Calculated properties

Formula & Space group & Case & Method & Remark & Net magnetic moment [μB/atom] & observed \\
\hline
Fe4USi4 & I4/m & (001) plane strained biaxially by +3.6% & MS0 & not the ground state & 0.39 & - \\
Co6IrCu2Ru6 & Cm & ε_[001] = +1.6%, uniaxial & HISS & not the ground state & 1.47 & - \\
Al2Ir2FeMnTi2 & P-4m2 & cell parameters taken from Hf2MnFeIr2Al2 & PBEsol & - & 0.12 & - \\
MnFe4Pt3Ni4 & Pmmm & - & r²SCAN & - & 1.73 & - \\
Sn2MoS4Se2 & C2/m & (001) plane strained biaxially by +1% & r²SCAN+rVV10 & - & 0.22 & - \\
Pb2Al3MnY3 & P-62m & - & AM05 & - & 0.18 & - \\
Fe2UP2 & P4/nmm & (001) in-plane biaxial strain of +1.5%, no out-of-plane cell relaxation & MS1 & - & 0.04 & - \\
Co5Si & Cmmm & - & BEEF-vdW & - & 1.09 & - \\
Gd4Rb3CsS8 & R-3m & - & HSE12 & - & 1.75 & - \\
Ir3CeB & Pm-3m & - & LDA & - & 0.01 & - \\
BaCo2Pb2 & I4/mmm & - & LDA & - & 0.19 & - \\
RbErS2 & R-3m & +1% uniaxial strain along [1-100] & HSE06 & - & 0.75 & - \\
Fe2USi2 & I4/mmm & - & LDA (VWN) & - & 0.00 & - \\
UAsTe & P4/nmm & (001) plane strained biaxially by +4.5% & AM05+SOC & - & 0.55 & unstrained UAsTe (I4/mmm): saturation moment per atom = 0.43 μB (magnetization) \\
Co5Y2As2 & P4/mmm & cell parameters taken from Y2Co5P2 & PBEsol & - & 0.07 & - \\
Mn2Sr2OSe2F2 & I4/mmm & ferromagnetic (101) planes stacked antiferromagnetically & PBEsol+U & - & 0.00 & - \\